DFT results

ZnGa2Se4 [Fd-3m], -1.5% uniaxial strain along [110] by DFT-HSE06 => calculated smallest direct gap 1.531 eV, energy relative to the unstrained cell 1.336 meV/atom, uniaxial stress, positive in tension -1.252 GPa; vs measured: unstrained ZnGa2Se4 (defective stannite, I-42m): band gap 2.32 eV (single crystal, 298 K, optical absorption)
Na2CdSnCl6 (sodium cadmium tin chloride) [R3, #146] by DFT-PBEsol => lattice constant a 6.932 Å, lattice constant c 18.56 Å, density 3.159 g/cm³, mean distance to the nearest neighbour 2.664 Å
La2HfRh4Si3 (lanthanum hafnium rhodium silicide) [P-4m2, #115] by BEEF-vdW => density of states within about 0.2 eV of the Fermi level 0.507 states/eV per atom
trirutile-type Bi2MgO6, +3% uniaxial strain along [110], other dimensions held by TM => energy relative to the unstrained cell 8.885 meV/atom, uniaxial stress, positive in tension 7.678 GPa
Ni3CoGe2Si2 [Amm2, #38] by MS2 (remark: doubtful: it includes the strain energy of another functional's geometry) => formation energy -0.28 eV per atom
Co-Pt-Ni compound Co2Pt3Ni2 [R3m, #160] by SevenNet-l3i5 (machine-learned potential) => lowest optical phonon at the zone centre (negative if imaginary) 20.21 cm⁻¹
Fe-Ga compound FeGa [Pm-3m, #221] by rev-vdW-DF2 (remark: without LO-TO splitting) => highest zone-center phonon 256 cm⁻¹
Ta-Au compound TaAu3 [P-6m2, #187] by DFT-HSE06 => formation energy 0.00 eV per atom
RbNiO6I [P312] by DFT-HSE06 (remark: doubtful: two programs disagree under PBEsol) => median energy of the optical transitions 6.542 eV
tetragonal caesium superoxide, +2.4% biaxial strain in the (001) plane by DFT-r2SCAN => strain normal to the (001) plane -0.320 %
Ag7Zr6F31 (silver zirconium fluoride) [R-3, #148], -1% uniaxial strain along [11-20] by DFT-HSE06 => calculated smallest direct gap 4.900 eV, energy relative to the unstrained cell 0.328 meV/atom, uniaxial stress, positive in tension -0.835 GPa
Sc-Pd-Zn compound Sc5PdZn4 [P4/mmm, #123] by r2SCAN+SOC (remark: doubtful: it includes the strain energy of another functional's geometry) => formation energy -0.53 eV per atom
CuTi2Te4 (copper titanium telluride) [C2/m, #12] by DFT-r2SCAN => volume 24.2 Å³ per atom
ZnPb2SnS4 [C2/m] by DFT-r2SCAN (remark: doubtful: it relaxed to a cell whose proportions differ from the given one's by over 8%) => volume 24.8 Å³ per atom
Ti2Zr2O (titanium zirconium oxide) [P4/mmm, #123], -1.6% biaxial strain in the (110) plane by PBEsol+DMFT => largest lasting moment of a d shell in the paramagnet 0.296 μB, largest instantaneous moment of a d shell 1.673 μB, mass enhancement of the quasiparticles 1.210
C8H8N2O2 [C2/c], at 3 GPa by OFR2 => calculated band gap 2.30 eV
Nb-Pt compound Nb7Pt [I4/mmm, #139] by LDA (VWN) => calculated band gap 0.00 eV
FeB (iron monoboride) [P-6m2, #187], +0.75% uniaxial strain along [1-100] by DFT (LDA) => volume 7.8 Å³ per atom; vs measured: unstrained FeB (Pnma): volume 8.23 Å³/atom (300 K, diffraction)
Mo2CoGe [F-43m] by DFT-r2SCAN => magnetic moment 0.28 μB per atom
Cu-Ag-Sn compound CuAgSn6 [R-3, #148] by DFT-PBEsol => bulk modulus 63 GPa
NiO (nickelous oxide) [R-3m, #166], -0.75% uniaxial strain along [1-100] by DFT-r2SCAN => largest spin moment on one atom 1.555 μB, energy relative to the unstrained cell 0.430 meV/atom, uniaxial stress, positive in tension -1.833 GPa; vs measured: unstrained NiO (NaCl type, rhombohedrally distorted, R-3m): ordered moment 1.8 μB (for Ni)
Ti-V-Nb compound TiV4Nb [F-43m, #216] by DFT-r2SCAN => volume 14.9 Å³ per atom
AgBiTe2 (silver bismuth ditelluride) [I-42d, #122] by DFT-r2SCAN => volume 38.4 Å³ per atom; vs measured: AgBiTe2 (P-3m1): volume 29.89 Å³/atom (diffraction)
Hf-Pd compound HfPd [P4/nmm, #129], -3% biaxial strain in the (110) plane by v2-sregTM => density of states within about 0.2 eV of the Fermi level 0.773 states/eV per atom, mean Fermi velocity 3.001 10⁵ m/s
TiCu3 [Pm-3m] by DFT-r2SCAN => shear modulus (Hill average) 26.96 GPa, Young's modulus (Hill average) 75.97 GPa, Poisson's ratio (Hill average) 0.409
U3O8 (uranous-uranic oxide) [Cmmm, #65], started as C222 by PBEsol+U+SOC (remark: doubtful: it includes the strain energy of another functional's geometry) => energy relative to the Cmmm structure -0.86 meV/atom
Ti-Fe-Ir-Pt compound Ti8Fe6IrPt [I4/mmm, #139] by DFT-PBEsol => formation energy -0.55 eV per atom
Ti-Rh-Al compound Ti2RhAl5 [C2/m, #12] by PET-OMat-S (machine-learned potential) (remark: without LO-TO splitting) => highest zone-center phonon 374 cm⁻¹
YSrBaSbO6 [I-4, #82] by DFT-HSE06 => calculated smallest direct gap 5.725 eV
Pb4Cd2Se3Te3 [Cm] by DFT-PBEsol => formation energy -0.40 eV per atom
PtRh3Al4 [Im-3m] by DFT-PBEsol => calculated band gap 0.00 eV
ZnO (zinc monoxide) [R3m, #160], -3% biaxial strain in the (10-10) plane, other dimensions held by DFT-r2SCAN => electron effective mass 0.20 electron masses; vs measured: unstrained ZnO (wurtzite, P63mc): electron mass 0.28 m_e (isotropic)